Simulation summary

Q: What does PET-OMAD-S (machine-learned potential) give for LaScP2 (R-3m)?
A: The average volume per atom is 22 Å³/atom.

In the lab, unstrained Pt (Fm-3m) shows a volume of 15.09 Å³/atom (diffraction).
Q: What does PET-OMat-S (machine-learned potential) give for fcc platinum (+2% [001] uniaxial strain)?
A: The average volume per atom is 16 Å³/atom.

Q: What does TM give for ZrGaGe2 (I4/mmm)?
A: The average volume per atom is 17 Å³/atom.

Task: estimate the DFT (r2SCAN) result for CaTiPt2Al (I-4m2).
Answer: average volume per atom 19 Å³/atom

Task: estimate the hybrid DFT (HSE06) result for Sr2CdB2O6 (C2/m).
Answer: average volume per atom 12 Å³/atom

In the lab, ZnPt (P4/mmm) shows a volume of 14.40 Å³/atom (diffraction).
Q: What does DFT (PBEsol) give for L10 ZnPt (P4/mmm)?
A: The average volume per atom is 14 Å³/atom.

Task: estimate the HSE03 result for TaWTi2C4 (R3m).
Answer: average volume per atom 10 Å³/atom

Q: What does MACE-MPA-0 (machine-learned potential) give for Hf4CoZn (P4/mmm)?
A: The average volume per atom is 19 Å³/atom.

Q: What does r²SCAN+SOC give for Ta3Ti2W (Cmmm)?
A: The average volume per atom is 17 Å³/atom.

Q: What does HSE06+D3(BJ) give for Hf2PtSe6 (R-3)?
A: The average volume per atom is 23 Å³/atom.

Task: estimate the r²SCAN+D4 result for Cu4SeO (P-43m).
Answer: average volume per atom 17 Å³/atom

Task: estimate the r²SCAN+rVV10 result for TiW5Al2C4 (P3m1).
Answer: average volume per atom 12 Å³/atom

Task: estimate the DFT-LDA result for Li2CaSi (F-43m).
Answer: average volume per atom 18 Å³/atom

Q: What does r²SCANh give for CsMgZn3As3 (Pmm2)?
A: The average volume per atom is 24 Å³/atom.

Task: estimate the BLYP+D3(BJ) result for LiN3 (R-3m).
Answer: average volume per atom 11 Å³/atom

Q: What does SevenNet-0 (machine-learned potential) give for LiYPdPb (F-43m)?
A: The average volume per atom is 20 Å³/atom.

Experimentally, TiSb2 (I4/mcm) has a volume of 21.42 Å³/atom (293 K, diffraction).
Task: estimate the DFT (PBEsol) result for titanium diantimonide (TiSb2) (P4/nmm).
Answer: average volume per atom 22 Å³/atom

Q: What does DFT-LDA give for Cs3AgTe (P63/m) (-1.5% [0001] uniaxial strain)?
A: The average volume per atom is 43 Å³/atom.

Task: estimate the PET-OMAD-S (machine-learned potential) result for B4P2AsSb (Pmm2) (at 15 GPa).
Answer: average volume per atom 12 Å³/atom

Measurements on ZnIn2S4 (R3m) find a volume of 22.65 Å³/atom (diffraction).
Q: What does DFT-LDA give for rhombohedral ZIS?
A: The average volume per atom is 22 Å³/atom.

Q: What does DFT-LDA give for Na2HgTe (Fm-3m)?
A: The average volume per atom is 25 Å³/atom.

Q: What does PET-MAD-S 1.6 (machine-learned potential) give for Ti2MoGe2 (C2/m)?
A: The average volume per atom is 16 Å³/atom.

Q: What does LAK give for ZnPbP2 (P-4m2)?
A: The average volume per atom is 25 Å³/atom.

Q: What does BEEF-vdW give for AuNi2In (I-4m2)?
A: The average volume per atom is 15 Å³/atom.

Q: What does hybrid DFT (HSE06) give for Na2LaScSeS3 (Pm) (+1% biaxial strain parallel to (010))?
A: The average volume per atom is 24 Å³/atom.

Q: What does PET-OMat-S (machine-learned potential) give for LaRh2Pt3 (Cmmm)?
A: The average volume per atom is 18 Å³/atom.

Q: What does hybrid DFT (HSE06) give for ZnGaAlS2O2 (C2)?
A: The average volume per atom is 17 Å³/atom.

Task: estimate the PET-MAD-S 1.6 (machine-learned potential) result for Mg2GeSiAs4 (I-42m).
Answer: average volume per atom 24 Å³/atom

Task: estimate the DFT-LDA result for As2O2Te (I4/mmm).
Answer: average volume per atom 15 Å³/atom

Task: estimate the r²SCAN-L result for ordered AlP0.75Sb0.25 (R3m).
Answer: average volume per atom 22 Å³/atom

Task: estimate the BEEF-vdW result for ordered AgAl0.5Ga0.5STe (P1).
Answer: average volume per atom 27 Å³/atom

Task: estimate the DFT (PBEsol) result for TiMo4 (R-3m).
Answer: average volume per atom 15 Å³/atom